formula, symmetry, system, method, remark, result, measured
PbIrCl6, P-1, -, r²SCAN+rVV10, -, calculated fundamental gap including spin–orbit effects 0.26 eV, -
Sr7H12Br2, P-6, -, DFT-r2SCAN, -, polaronic electron mass 8.6 m0, -
Cs2AgBiCl6 double perovskite, Fm-3m, on the r2SCAN+rVV10 structure, evGW0, -, calculated band-gap energy 3.94 eV, "band gap 2.77 eV (cubic double perovskite, powder, optical absorption)"
TaN(10-10) [P-62m] covered by orthorhombic Cu3Sn(001), -, -, r²SCAN+rVV10, -, interfacial work of separation 2.51 J/m²; shortest interatomic distance across the interface 2.24 Å; ΔΦ (film relative to the substrate) 0.11 eV, -
amorphous Co74Zr19Mo7, -, -, DFT-r2SCAN, a learned potential made the glass; the density missed its lab check, mean coordination by solid-angle shells 12.290; mean bond length by solid-angle shells 2.659 Å, -
orthorhombic MoO3(100) with an orthorhombic PbCl2(001) overlayer, -, -, r²SCAN+rVV10 with HSE06 band edges, this method missed its lab check, conduction band offset (film relative to the substrate) 3.17 eV, -
Sm2BiO2, I4/mmm, -, DFT-r2SCAN, -, heat of formation -2.88 eV per atom, -
trigonal CsRbBiF6, P-31c, -, DFT-r2SCAN, -, E_above_hull 74 meV/atom; E_coh 3.60 eV per atom; density 4.08 g/cc; formation energy with SOC -2.540 eV per atom, -
orthorhombic BaAuGa2Sn, Imm2, -, DFT-r2SCAN, -, electric field gradient Vzz at Au 7.41 ×10²¹ V/m²; quadrupole asymmetry parameter for gold 0.89, -
Li7NbO6, R3, "Cl on O's site, site 9b at 0.05 0.35 0.93, in the growth that favours it most", r²SCAN with HSE06 band edges, "further charges may be stable; The perfect crystal gains by a distortion that a defect or a carrier set off in another calculation, so it is probably unstable at 0 K, and these numbers are for the undistorted form", charge-state +1 formation energy (EF at the VB maximum) -2.18 eV, -
triclinic RbSb2Se4, P-1, -, r²SCAN + spin-orbit coupling, "The undoped crystal's own electrons and holes change the coefficient by 10 μV/K or more up to 10¹⁸ per cm³ at 900 K, and the second set's often at heavier doping and lower temperature too. Those values hang on the gap, and on giving electrons and holes the same relaxation time. r2SCAN usually makes a gap too narrow. HSE06 gives these bands a gap of 1.56 eV", intrinsic Seebeck coefficient at 900 K with DOS scattering 63 μV K⁻¹, -
rhombohedral KErO2, R-3m, "point defect K_i, defect formation energy minimized over growth conditions", r²SCAN with HSE06 band edges, further charges may be stable, formation energy (EF = Eg/2) 2.44 eV, -